Calculated properties

CHfNZr in P3m1, #156, -2.4% uniaxial deformation along [1-100] | PET-OMat-S (machine-learned potential) | E(ε) − E(0): 8.630 meV atom⁻¹ | σ_uniaxial (tensile > 0): -9.511 GPa
IrIn2 in Fddd | PBE | atomic volume: 21 Å^3/atom
O4SiV in I4_1md, #109 | HSE06+D3(BJ)-ATM | largest on-site spin moment: 0.797 μ_B
TiVGe2 in Cmmm, on the lattice of TiNbGe2 | revPBE | N(E) within ~0.2 eV of E_F: 0.749 states/eV per atom | mean carrier speed at the Fermi energy: 2.894 10⁵ m/s
O8Si3Sn in C2, #5, (001) in-plane biaxial strain of -1.5% | PBE | calculated minimum vertical band gap: 3.618 eV
double perovskite Ba2NbO6Sc | PBEsol | a: 8.199 Å | density ρ: 6.128 g/cm^3 | mean distance to the closest neighbouring atom: 2.187 Å [observed: a = 8.234 Å (X-ray powder diffraction)]
BiIr2NbS8 in Pmn2_1, #31, (001) in-plane biaxial strain of +2% | PET-MAD-S 1.6+D3(BJ) (machine-learned potential) | E(ε) − E(0): 7.857 meV atom⁻¹ | average in-plane normal stress (+ tensile, − compressive): 2.997 GPa
C2Si3Sn in P3m1, #156, (0001) in-plane biaxial strain of +1.2% | r2SCAN | N(E) within ~0.2 eV of E_F: 0.029 states/eV per atom | E(ε) − E(0): 3.465 meV atom⁻¹ | average in-plane normal stress (+ tensile, − compressive): 2.947 GPa